Calculated properties

cubic OsSiW [F-43m], (110) face by DFT (r2SCAN) -> work function 4.71 eV
LiLaC [P4/mmm] by r2SCAN+rVV10 -> volumetric mass density 4.35 g cm⁻³, decomposition energy (negative if stable) 384 meV/atom, crystal binding energy relative to isolated atoms 4.33 eV atom⁻¹, electronic density of states at the Fermi level N(EF) 0.69 per eV per atom
Ba2RhH2 [I4/mmm] by r2SCAN+rVV10 -> enthalpy of formation -0.47 eV atom⁻¹
LiAuF6 [R-3] by hybrid DFT (HSE06) -> theoretical minimum vertical gap between the valence and conduction bands 4.30 eV, theoretical fundamental gap including spin–orbit effects 4.28 eV
triclinic BiCa16SbSi3Te7 [P1] by DFT (r2SCAN) -> volumetric mass density 3.90 g cm⁻³, decomposition energy (negative if stable) 53 meV/atom, crystal binding energy relative to isolated atoms 3.73 eV atom⁻¹
AgCdBeAlS4 [Pc] by r2SCAN+rVV10 -> K0 77 GPa
CuGePSe [Pca21] by hybrid DFT (HSE06) -> theoretical minimum vertical gap between the valence and conduction bands 1.18 eV, theoretical fundamental gap including spin–orbit effects 0.99 eV
cubic Ni2Si [Fm-3m] by a learned potential, on a structure that the potential relaxed and DFT didn't -> MLIP-relaxed volume (no DFT relaxation) 12.19 Å³/atom, energy of formation ΔEf from a machine-learned interatomic potential at the geometry optimized with that potential rather than DFT -0.357 eV atom⁻¹, MLIP energy above competing phases (MLIP-relaxed structure, no DFT relaxation) 194 meV/atom [experimental value: Ni2Si (Pnma): formation enthalpy = -33.6 kcal/mol (298 K); Ni2Si (P63/mmc): volume = 10.22 Å³/atom (diffraction)]
tetragonal Na5S8SbW [I-4], element: Na, temperature: 600, vacancies: 2 by PET-MAD corrected by r2SCAN, by classical dynamics -> log₁₀ of the sodium self-diffusion coefficient (or its upper limit) from molecular dynamics with a DFT-corrected interatomic potential at 600 K with 2% of Na sites vacant -4.68 cm²/s, logarithm of the sodium ion conductivity (or its upper limit) at 600 K with 2% vacancies on the sodium sublattice 0.24 log₁₀ of S/cm, Ea for Na diffusion (2% Na-site vacancies, DFT-corrected MLIP-MD) 0.09 eV
tetragonal ordered Mg0.75Zn0.25O [I4/mmm] by DD-r2SCANH with spin-orbit coupling -> theoretical band gap Eg 6.06 eV
orthorhombic AgHg3 [Cmcm] by DFT (r2SCAN) -> volume per atom 23.6 Å³/atom
monoclinic Mg2Se3Sn [C2/c] by DFT (r2SCAN) -> volume per atom 23.1 Å³/atom
orthorhombic Pd2PtZr [Cmcm] by DFT (r2SCAN) -> theoretical band gap Eg 0.00 eV
Mn2Cu2In3 [Pnma] by DFT (r2SCAN) -> volumetric mass density 7.54 g cm⁻³, decomposition energy (negative if stable) 117 meV/atom, crystal binding energy relative to isolated atoms 3.03 eV atom⁻¹, electronic density of states at the Fermi level N(EF) 0.48 per eV per atom
orthorhombic Hg2MgSSe2 [Cmc2_1] by r2SCAN+rVV10 -> volumetric mass density 6.38 g cm⁻³, decomposition energy (negative if stable) 85 meV/atom, crystal binding energy relative to isolated atoms 2.61 eV atom⁻¹
orthorhombic Ge2NiY [Cmcm] by DFT (r2SCAN) -> volume per atom 17.6 Å³/atom